Formula & Space group & Case & Functional & Remark & Result & experimental value \\
\hline
AgBC$_{4}$N$_{4}$ & P$\bar{4}$3m & at 1.5 GPa & DFT-HSE06 & - & average electron effective mass 2.44 m_e & - \\
Fe$_{3}$Co$_{2}$PdNi$_{6}$ & Pm & - & DFT (LDA) & - & DOS within ~0.4 eV of E$_{F}$ 1.205 states/eV per atom; spin polarization around the Fermi energy -33.54 %; maximum local spin moment 2.646 μB & - \\
SiO$_{2}$ & P6$_{3}$22 & -0.8% uniaxial strain along [0001] & DFT-PBEsol & - & calculated minimum direct band gap 5.551 eV & unstrained SiO2 (P42/mnm): optical gap 8.75 eV (single crystal, 290 K, optical absorption threshold) \\
Ag2CoAl3 & P3m1 & - & PBEsol+SOC & - & maximum local spin moment 0.932 μB; largest single-atom μ$_{orb}$ (magnitude) 0.083 μB & - \\
Na$_{3}$CrH$_{6}$ & C2/m & - & DFT-PBEsol & without LO-TO splitting & highest-frequency Γ mode without LO–TO splitting 1673 cm^-1 & - \\
NiHgF$_{6}$ & R$\bar{3}$ & - & WC & - & V/N 11.8 Å³/atom & - \\
3R-Lu$_{2}$CCl$_{2}$ & - & - & rev-vdW-DF2 & - & V/N 20.1 Å³/atom & - \\
Ga3Al2N4Sb & Cm & - & DFT-PBEsol & - & V/N 13.3 Å³/atom & - \\
Ti4PbSiN2 & P2/m & - & HISS & without LO-TO splitting & highest-frequency Γ mode without LO–TO splitting 655 cm^-1 & - \\
Ag$_{2}$AuSb$_{4}$ & C2/m & -0.5% biaxial strain in the (001) plane & HISS & - & calculated E$_{g}$ 0.00 eV & - \\
Nd$_{2}$FeCoO$_{6}$ & P4/mmm & at 10 GPa & DFT-PBEsol & - & V/N 10.1 Å³/atom & - \\
Ba$_{2}$Ca$_{2}$As$_{2}$O & I4/mmm & - & DFT-PBEsol & - & V/N 26.1 Å³/atom & - \\